[r2SCAN meta-GGA] cubic GaCo₄Fe₃ in Im3̄m: volume = 11 Å³ per atom
[r²SCAN, for its lowest face] tetragonal Hg₃Rh₅Fe₂Mn₂ in I4̄m2: surface energy = 0.36 J/m², work function = 4.10 eV
[r²SCAN+rVV10] monoclinic GaAgCa₂Te₄ in P2₁/m: volume = 31 Å³ per atom
[DD-r²SCANH with spin-orbit coupling] Zn3Te2Se in Cc: excess of the least direct gap over the band gap by DD-r2SCANH = 0.00 eV
[HSE06 hybrid DFT] monoclinic PdO₂ in C2/m: calculated least direct gap = 2.42 eV
[r2SCAN meta-GGA] triclinic BaSi₅BO₂N₇ in P1: net moment = 0.0 μB per atom
[HSE06+D3] tetragonal AlAuTe₂ in I4̄2d: calculated least direct gap = 1.40 eV, calculated band gap with spin-orbit coupling = 1.22 eV, density = 6.97 g/cm³, energy above competing phases = 25 meV/atom
[r2SCAN meta-GGA] monoclinic In₂₀Ni₁₁Y₄ in C2/m: volume = 19 Å³ per atom [observed: volume 18.91 Å³/atom (diffraction)]
[r2SCAN meta-GGA] tetragonal HfLa₂N₃ in P4/nmm: net moment = 0.0 μB per atom
[HSE06+D3] WBS4 in P1: net moment = 0.0 μB per atom
[r²SCAN+U+rVV10] β-V₂O₅(102̄) surface in P2₁/m: surface energy = 0.5 J/m²
[r2SCAN meta-GGA] PdCd15Ge8Si8P32 in I-4, (211) surface (remark: may be polar): surface energy = 0.8 J/m²
[HSE06 hybrid DFT] trigonal NbKTeO₆ in P312: calculated band gap = 3.8 eV
[r²SCAN+U] tetragonal V₂Mg₃O₈ in I4̄: calculated least direct gap = 3.62 eV [observed: V2Mg3O8 (Cmce): optical gap 3.85 eV (fundamental absorption boundary, optical absorption)]
[HSE06 hybrid DFT] triclinic Be₂HfMg₃B₂₆ in P1̄: calculated band gap = 1.1 eV
[r2SCAN meta-GGA] triclinic Al₅MgLu₅SiO₁₈ in P1̄: density = 7.72 g/cm³, energy above competing phases = 60 meV/atom, cohesive energy = 6.71 eV/atom